Computed values

Formula	Space group	System	Method	Remark	Result	expt.
HgInBr4	P-1	-	rev-vdW-DF2	-	direction-averaged hole mass mh (harmonic mean) 1.214 m₀	-
ScBiO3	Cc, no. 9	-0.75% uniaxial deformation along [001]	DFT-r2SCAN	doubtful	direction-averaged hole mass mh (harmonic mean) 1.632 m₀	-
delafossite CuAlO2	R-3m, no. 166	+2% uniaxial deformation along [0001]	mTASK	doubtful	direction-averaged hole mass mh (harmonic mean) 1.593 m₀	unstrained CuAlO2 (delafossite 3R, R-3m): hole mass 0.9 m_e (single crystal, in the basal plane, 300 K, ARPES)
C5H9NO6S	P-1, no. 2	-1.5% uniaxial deformation along [001]	DFT (LDA)	doubtful	direction-averaged hole mass mh (harmonic mean) 6.882 m₀	-
chalcopyrite-type CuPN2	-	-2.4% uniaxial deformation along [001]	DFT-r2SCAN	doubtful	direction-averaged hole mass mh (harmonic mean) 2.155 m₀	-
In3Al5PAs7	Pm	-	DFT-r2SCAN	-	direction-averaged hole mass mh (harmonic mean) 0.239 m₀; median photon energy of the optical transitions 4.560 eV	-
YLuLa2O6	P-3m1, no. 164	-	DFT (LDA)	doubtful	direction-averaged hole mass mh (harmonic mean) 3.999 m₀	-
C2Br4	P2_1/c, no. 14	2 GPa	r2SCAN+D3(BJ)	doubtful	direction-averaged hole mass mh (harmonic mean) 1.813 m₀	-
Bi2O2S	Pnnm, no. 58	+1.5% (100) biaxial strain	DFT-PBEsol	-	direction-averaged hole mass mh (harmonic mean) 0.601 m₀; E_strained − E_unstrained 3.442 meV atom⁻¹; direction-averaged in-plane stress σip (positive for tension) 2.278 GPa	-
ordered HgGe0.5Si0.5P2	I-4, no. 82	-	SCAN+rVV10	-	direction-averaged hole mass mh (harmonic mean) 0.176 m₀	-
C10H10Fe	P21/c	at 4 GPa	rVV10	doubtful	direction-averaged hole mass mh (harmonic mean) 7.732 m₀	-
ordered Sr0.5Ca0.5SO4	R-3, no. 148	+0.8% uniaxial deformation along [0001]	DFT-r2SCAN	-	direction-averaged hole mass mh (harmonic mean) 2.756 m₀; E_strained − E_unstrained 0.028 meV atom⁻¹; uniaxial stress σ (positive in tension) 0.362 GPa	-
CuC2N3	Cmcm	-	rVV10	doubtful	direction-averaged hole mass mh (harmonic mean) 1.099 m₀	-
Cu3AgNb4O12	P1, no. 1	-	rMS-RPBEl	doubtful	direction-averaged hole mass mh (harmonic mean) 2.488 m₀	-
Li3AuS2	R32, no. 155	-	DFT-r2SCAN	doubtful	direction-averaged hole mass mh (harmonic mean) 3.029 m₀	-
BaYAlO4	Imma, no. 74	-	DFT-r2SCAN	-	direction-averaged hole mass mh (harmonic mean) 1.262 m₀	-
Cs3AuGe4	Pmmn, no. 59	+2.4% (001) biaxial strain	DFT-PBEsol	doubtful	direction-averaged hole mass mh (harmonic mean) 0.342 m₀	-
Sn2Cd6S7Se	P3m1	-	DFT-PBEsol	doubtful	direction-averaged hole mass mh (harmonic mean) 0.400 m₀	-
CsAsF4	C2, no. 5	-	DFT (LDA)	doubtful: it relaxed to a cell whose proportions differ from the given one's by over 8%	direction-averaged hole mass mh (harmonic mean) 8.422 m₀	-
BaPbSn2O6	Amm2, no. 38	-	DFT-r2SCAN	doubtful	direction-averaged hole mass mh (harmonic mean) 1.293 m₀	-
CO2	Pbcn, no. 60	-0.75% (100) biaxial strain	r2SCAN+D3(BJ)	-	direction-averaged hole mass mh (harmonic mean) 3.061 m₀; E_strained − E_unstrained 0.098 meV atom⁻¹; direction-averaged in-plane stress σip (positive for tension) -0.145 GPa	-
Be4CdS5	P3m1	-	GLLB-SC	-	direction-averaged hole mass mh (harmonic mean) 0.806 m₀	-
ZrSn2PtS8	P3m1, no. 156	+2% uniaxial deformation along [1-100]	r2SCAN+rVV10	-	direction-averaged hole mass mh (harmonic mean) 2.247 m₀; E_strained − E_unstrained 3.650 meV atom⁻¹; uniaxial stress σ (positive in tension) 2.721 GPa	-
K2TlInSb2	Cm, no. 8	-	DFT-r2SCAN	doubtful: the gap is so narrow that the bands may be inverted	direction-averaged hole mass mh (harmonic mean) 0.497 m₀	-